Simulation summary

Q: What does r²SCAN give for the neutral O vacancy (next to 1 Ge) in tetragonal HfZrTiGeO8 (space group #82) (24-atom cell, from the pure elements) (remark: doubtful: it includes the strain energy of another functional's geometry)?
A: The formation enthalpy is 4.27 eV.

Task: estimate the r²SCAN result for tetragonal FeCoB2(100) (space group #119) (7.3 Å film).
Answer: total magnetic moment per atom 0.58 μB per atom

Q: What does PET-OMat-S (machine-learned potential) give for B at a substitutional site in a sheet of carbon (C) (1 in 32)?
A: The ΔE_sub is 0.82 eV.

Task: estimate the PBEsol result for cubic Cr3CuC (space group #221).
Answer: max. Γ phonon freq. (computed cell) 834.0 cm^-1

Q: What does PBE give for monoclinic Al2GeSiO7(010) (space group #8) (3.9 Å film)?
A: The conduction band minimum below the vacuum level is 4.51 eV.

Task: estimate the LDA result for a sheet of Hf2ZrS6 (space group C2/m) (2 layers) (remark: doubtful).
Answer: electron effective mass 0.42 m_0

Task: estimate the PBE result for the neutral Rh vacancy (site 2 of 2) in hexagonal Rh6PbGe (space group #187) (24-atom cell, from the pure elements).
Answer: formation enthalpy 0.63 eV

Q: What does PBEsol give for the neutral Ru vacancy (next to 4 Nb and 8 Ru) in tetragonal ordered Ta0.5Nb0.5Ru3 (space group #123) (32-atom cell)?
A: The DOS within ~0.4 eV of EF is 1.077 states/eV per atom.

Q: What does PBE give for orthorhombic Al4P2AsSb (space group #25)?
A: The E_f is -0.43 eV atom⁻¹.

Task: estimate the r²SCAN+D3(BJ) result for orthorhombic AgBiSCl2 (space group #63).
Answer: cell parameter a 3.988 Å, lattice constant b 13.63 Å and c 8.733 Å
When it is measured, a = 3.971, b = 13.712, c = 8.824 Å (orthorhombic Cmcm, X-ray diffraction, on the paper's own axes).

Q: What does PBE give for tetragonal BeCdSi2P4 (space group #82)?
A: The calculated maximum gap around the Fermi energy is 1.373 eV and the calculated E_LUMO − E_HOMO is 1.373 eV.

Q: What does r²SCAN give for substitutional Se on the Bi site (site 2 of 2) in tetragonal YScPt2Bi2 (space group #115) (1 in 8)?
A: The cell parameter a is 4.659 Å, the c is 6.554 Å, the doped-site bond distance d_avg, averaged over the 4 nearest neighbours is 2.800 Å and the lattice volume change on a per-atom basis is -0.976 %.